First-principles data

GaBNSb (space group Pmn2_1) by LDA -> density of states within about 0.4 eV of the Fermi level 0.105 states/eV per atom
CoCuSn2(10-10) slab (space group P-3m1), 3.4 Å slab by PBE (remark: doubtful: it includes the strain energy of another functional's geometry) -> surface energy 0.99 J/m2
Cd3F2Br2Cl2 (space group Fmmm) by PBE+D3 -> volume 29.1 Å³/atom
sulvanite Cu3NbS4 (space group P-43m), neutral S-site vacancy, 32-atom simulation cell, with respect to the elemental phases by PBE (remark: doubtful: it includes the strain energy of another functional's geometry) -> formation energy 4.01 eV
PdCuSn2(010) slab (space group Pnnm), 7.0 Å slab by RPBE (remark: doubtful) -> density of states within about 0.2 eV of the Fermi level 0.435 states/eV per atom
PdS2, neutral S-site vacancy in a sheet, S-rich limit, 24-atom supercell by vdW-DF2 (remark: doubtful: it includes the strain energy of another functional's geometry) -> formation energy 1.24 eV
alpha-NaN3(100) slab, 14.8 Å slab by LDA (remark: doubtful: it includes the strain energy of another functional's geometry) -> surface energy 0.26 J/m2
HfTiO4 (space group P2/c), Bi replacing Ti, 25% Bi-doped by r2SCAN -> net spin moment of the cell 1 μB, largest spin moment on one atom 0.135 μB
TaMo2(100) slab (space group Fmmm), 4.8 Å slab by r2SCAN -> mean distance to the nearest neighbour 2.525 Å, distance between the film's outermost nuclei 2.983 Å, shortest distance between two atoms 2.464 Å
Si2CGe (space group P-4m2), neutral C on the Ge site, 32 atoms/cell by revPBE+D3(BJ) -> density of states within about 0.4 eV of the Fermi level 0.152 states/eV per atom
Zr3GeO8 (space group I-42m) by BLYP -> calculated widest gap near the Fermi level 4.055 eV, calculated gap between filled and empty levels 4.055 eV
Ge3Si5 (space group Cm) by PBEsol -> mean electron effective mass 0.26 m_e
W2Mo2SeTe7 (space group Pm), neutral Mo-site vacancy (next to 6 Te and 2 W), 24-atom simulation cell, with respect to the elemental phases by PBE+D3(BJ) -> formation energy 2.28 eV
SnOS(001) slab (space group P2_13), 8.6 Å slab by HSEsol -> ionization energy 6.74 eV
LiSbSe2, free-standing 2D crystal by PBEsol -> electron affinity 4.44 eV
BaLa2HfO6, (001) film, about 9 Å thick (on the ordered crystal's own axes), with Sc for the outermost La by PBE -> calculated smallest direct gap 3.699 eV
α-AlF3(10-10) slab, 5.7 Å slab by PBEsol -> mean distance to the nearest neighbour 1.707 Å, distance between the film's outermost nuclei 6.579 Å, shortest distance between two atoms 1.639 Å
CsRbK2Nb4O12 (space group I4/mmm) by BLYP (remark: doubtful: it includes the strain energy of another functional's geometry) -> energy of mixing from RbKNb2O6 and CsKNb2O6 in the P4/mmm structure 0.907 meV/atom
hcp Li (space group P63/mmc) by r2SCAN -> density of states within about 0.4 eV of the Fermi level 0.443 states/eV per atom
ZnSe(110) slab, 10.0 Å slab by PBEsol+D3(BJ) -> ionization energy 5.82 eV; vs lab value: ionisation energy 6.82 eV ((110) face)
Na2ZnGeO4(110) slab (space group C222_1), 10.9 Å slab by HSE06@PBE -> calculated smallest direct gap 4.386 eV
Ba2GeSi, (010) surface slab, around 8 Å in thickness, indices relative to the ordered structure's axes, outermost Si exchanged for Pb by PBEsol -> mean distance to the nearest neighbour 3.002 Å, height between the outermost atoms 5.891 Å, distance from a replaced site to the nearest atom of the rest of the film 2.713 Å
Pt3Fe (space group P4/mmm), Cu replacing Pt (site 1 of 2), 1 in every 24 substituted by PBE -> lattice constant a 3.913 Å, lattice constant c 3.870 Å, mean distance from the doped site to its 12 nearest neighbours 2.729 Å, change in volume per atom -0.636 %
TiTaRuCo(110) slab (space group P4mm), 4.4 Å slab by PBE -> surface energy 2.03 J/m2